Computed values

[PBEsol] Zn3S2Se (space group #160): calculated minimum direct band gap = 1.507 eV
[HSE06] LuCuO2 (space group #166), ε_biax = +2% in the (10-10) plane: calculated minimum direct band gap = 4.135 eV, strain energy = 10.10 meV/atom, mean biaxial stress (tension positive) = 5.375 GPa
[HSE12] Ba2LaBiO6 (space group #12), -3% uniaxial strain parallel to [010]: calculated minimum direct band gap = 4.531 eV, strain energy = 6.802 meV/atom, uniaxial normal stress (compression negative) = -4.344 GPa; vs observed: unstrained Ba2LaBiO6 (C2/m): band gap 1.6 eV (optical absorption)
[rVV10] ordered In0.5Ga0.5S (space group #160), +0.5% uniaxial strain parallel to [0001]: calculated minimum direct band gap = 0.625 eV
[LDA] Au3NbTe4 (space group P-43m), -3% biaxial strain in the (110) plane: calculated minimum direct band gap = 1.112 eV
[PBEsol] scandium(III) sulfide (Sc2S3) (space group #12), -1.5% uniaxial strain parallel to [010]: calculated minimum direct band gap = 1.162 eV; vs observed: unstrained Sc2S3 (Fddd): band gap 2.8 eV
[HISS+SOC] Ge2Sb2S2Te3 (space group #160): calculated minimum direct band gap = 0.460 eV
[DD-r2SCANH] Ba2PbSnSe3S (space group #6), uniaxial ε_[001] = +2%, ε_⊥ = 0: calculated minimum direct band gap = 2.171 eV
[DD-RSH-CAM] SrMgS4 (space group #23): calculated minimum direct band gap = 3.941 eV
[r2SCAN] ordered Cs0.5Rb0.5YSe2 (space group #187): calculated minimum direct band gap = 3.079 eV
[HSE06] AgHg2GaS4 (space group I-42m), +2% biaxial strain in the (001) plane, other dimensions held: calculated minimum direct band gap = 1.095 eV, strain energy = 7.444 meV/atom, mean biaxial stress (tension positive) = 2.390 GPa
[HSE06] TiSiC2 (space group #156), at a pressure of 12 GPa: calculated minimum direct band gap = 1.679 eV
[HSE06] BeO (space group P42/mnm), +1.2% biaxial strain in the (100) plane: calculated minimum direct band gap = 8.915 eV; vs observed: unstrained BeO (P63mc): band gap 10.6 eV
[HSE06] ordered Ga0.375Al0.625As (space group #160): calculated minimum direct band gap = 1.889 eV
[HSE06] Li8SF6 (space group R-3): calculated minimum direct band gap = 6.298 eV
[M06-HF] InGa5Sb6 (space group P3m1): calculated minimum direct band gap = 4.956 eV
[HSE06] Mg2Cd4ZnS7 (space group #160), lattice fixed to that of Mg2Cd4ZnSe7: calculated minimum direct band gap = 2.146 eV
[HSE06+D3(BJ)] 3R-indium monoselenide, -0.8% uniaxial strain parallel to [11-20]: calculated minimum direct band gap = 1.212 eV; vs observed: unstrained InSe (rhombohedral, R3m): smallest direct gap 1.35 eV
[HSE06] ordered Rb0.5Na0.5ZnSb (space group #164): calculated minimum direct band gap = 1.268 eV
[PBEsol] lithium thiophosphate (Li3PS4) (space group #217): calculated minimum direct band gap = 1.772 eV
[RS-DDH] scheelite calcium tungstate: calculated minimum direct band gap = 6.689 eV
[DSH] wurtzite zinc telluride, shear strain of +3.6% between the [11-20] and [0001] directions: calculated minimum direct band gap = 2.479 eV; vs observed: ZnTe (P63mc): band gap 2.3 eV (nanostructure, micro-photoluminescence of single nanowires at room temperature)
[HSE06] Cs3Rb5S4 (space group Pm): calculated minimum direct band gap = 2.927 eV
[HSE06] PtS6F2 (space group #12): calculated minimum direct band gap = 2.942 eV
[r2SCAN0] AlPSiS (space group #156): calculated minimum direct band gap = 3.702 eV
[HSE06] ordered In0.4Ga0.2Al0.4As (space group #119): calculated minimum direct band gap = 1.328 eV
[AM05] bismuth oxyselenide (Bi2O2Se) (space group #139), -0.5% uniaxial strain parallel to [100]: calculated minimum direct band gap = 1.426 eV
[HSE06] Pd2Cl5F3 (space group #8), ε_biax = -1.2% in the (001) plane: calculated minimum direct band gap = 1.273 eV
[HISS] LiH4WNS4 (space group #82): calculated minimum direct band gap = 3.219 eV
[CAM-B3LYP] YGaN2 (space group P-4m2), +1% uniaxial strain along [100]: calculated minimum direct band gap = 5.821 eV
[CAM-B3LYP] Pb3SeO4I2 (space group Amm2): calculated minimum direct band gap = 5.224 eV
[r2SCAN] VOCl2Br (space group #12), lattice fixed to that of TaOCl2Br: calculated minimum direct band gap = 1.277 eV